formula & symmetry & case & theory & remark & result & experiment \\
\hline
GaTeS & Cmcm & at 4.5 GPa & MACE-MPA-0 (machine-learned potential) & without LO-TO splitting & highest Γ-point phonon frequency 260 cm^-1 & - \\
RuCo3 intermetallic & R-3m & - & r2SCAN meta-GGA & - & lowest zone-center optical phonon frequency (negative if imaginary) 101.3 cm^-1 & - \\
CuGaSeTe & Cc & - & DFT (PBEsol) & - & bulk modulus 63 GPa & - \\
scandium hafnium phosphide ScHfP2 & P4/mmm & - & HSE06 hybrid DFT & - & volume 18 Å³ per atom & - \\
CsNa2As & Fm-3m & - & r2SCAN meta-GGA & - & E_f -0.4 eV atom⁻¹ & - \\
Ti4AlSn & C2/m & - & r2SCAN meta-GGA & - & electron-phonon mass enhancement parameter λ 0.235; electron mean free path (EMFP) at room temperature 6.330 nm & - \\
cesium lithium magnesium oxide CsLiMgO2 & C2/m & - & r2SCAN+rVV10 & - & E_f -2.1 eV atom⁻¹ & - \\
antifluorite magnesium silicide & - & +1.2% uniaxial strain along [001] & DFT (PBEsol) & - & lowest zone-center optical phonon frequency (negative if imaginary) 250.0 cm^-1 & - \\
Sr2SbBr & I41/amd & - & DFT-LDA & - & volume 33 Å³ per atom & - \\
cesium strontium fluoride Cs2SrF4 & I4/mmm & +0.5% biaxial strain in the (001) plane & r2SCAN meta-GGA & - & lowest zone-center optical phonon frequency (negative if imaginary) 29.13 cm^-1; relative permittivity εr (electronic contribution, averaged over directions) 2.152; directionally averaged long-wavelength refractive index 1.467; optical anisotropy Δn (ne − no) 0.015 & - \\
GaAl2N3 & Immm & +1.5% biaxial strain in the (010) plane, other dimensions held & evGW0@r2SCAN & - & calculated minimum vertical band gap 4.288 eV & GaAl2N3 (alloy, P63mc): band gap = 4.87 eV (film, optical transmittance and reflectance) \\
Sr3Se2Te & P-3m1 & - & N12 & - & E_f -1.7 eV atom⁻¹ & - \\
PtZnIn & F-43m & - & DFT (PBEsol) & - & elastic constant C44 18.16 GPa; orientationally averaged unscreened plasma frequency 7.847 eV; direction-averaged ρλ 8.904 10⁻¹⁶ Ω m²; isotropic Poisson ratio (VRH) 0.430; polycrystalline P-wave velocity 3.560 km s⁻¹; transverse acoustic velocity vT in polycrystalline form 1.251 km s⁻¹ & - \\
cesium vanadium chloride CsVCl6 & C2/m & - & r2SCAN meta-GGA & - & volume 31 Å³ per atom & - \\
CaLaAuCu & F-43m & - & DFT (PBEsol) & - & θD from elastic constants 205.7 K & - \\
Pd4SnBi & F-43m & - & r2SCAN meta-GGA & without LO-TO splitting & highest Γ-point phonon frequency 272 cm^-1 & - \\